Simulation summary

K₂Fe₂Si₂O₇ in #162 by r²SCAN => largest spin moment on one atom 3.670 μB
Fe7Ni in I4/mmm by HSE12s => net magnetic moment 2.7 μB/atom
Co₂Ag₃Ir₃ in #38, at the lattice parameters of Co₂Ag₃Cu₃ by PBEsol => mean distance to the nearest neighbour 2.532 Å, mean distance from the Ir site to its 11 nearest neighbours 2.616 Å
Ta2V2HfCr7Mo4 in I-42m by SevenNet-l3i5 (machine-learned potential) => shear modulus (Hill average) 44.24 GPa, Young's modulus (Hill average) 124.6 GPa, elastic constant C11 281.2 GPa, elastic constant C12 198.8 GPa, elastic constant C13 196.5 GPa, elastic constant C33 295.4 GPa
HfTiSSe₃ in #6, shear strain of +1.5% between the [010] and [100] directions by HSE06+D3(BJ) => theoretical band gap 0.5 eV
Bi₂O₂Se in #139, -1.5% uniaxial deformation along [100] by HSE06 => lattice constant c 12.29 Å, density 9.609 g/cm³, mean distance to the nearest neighbour 2.491 Å, shortest distance from Se to its first shell of neighbours 3.274 Å, longest distance from Se to its first shell of neighbours 3.898 Å, mean transverse strain 0.465 %; vs experiment: unstrained Bi2O2Se (tetragonal layered, I4/mmm): a = 3.88, c = 12.16 Å
CuGaSi2O6 in R3, at 5 GPa by GLLB-SC (remark: doubtful) => hole mass (harmonic mean over directions) 4.375 m_e
Ga2Al2NP3 in P3m1 by PBEsol => volume 18 Å³/atom
ZrGa₂F₈ in #12, at the lattice parameters of TiGa₂F₈ by PBEsol (remark: doubtful) => mean electron effective mass 6.43 m_e
AgSbTe₂ in #65 by AM05 (remark: doubtful) => mean Fermi velocity 7.991 10⁵ m/s
Sr₆Al₂O in #225 by vdW-DF => formation energy -0.8 eV/atom
Sc₃CAs in #63 by HSE06 => theoretical band gap 0.0 eV
AmO₂ in #141 by PBEsol+SOC => largest spin moment on one atom 4.829 μB, largest orbital moment on one atom, in size 1.481 μB
Sc4P3S in Cmmm, -1.6% biaxial strain in the (100) plane by r²SCAN => volume 18 Å³/atom
NiGeO₃ in #155, ordered, space group R32, 88% unlike pairs by HSE06 (remark: not the ground state) => net magnetic moment 0.4 μB/atom
chalcopyrite AgAlS2 in I-42d, +3% shear strain between [110] and [001] by r²SCAN (remark: doubtful) => hole mass (harmonic mean over directions) 1.309 m_e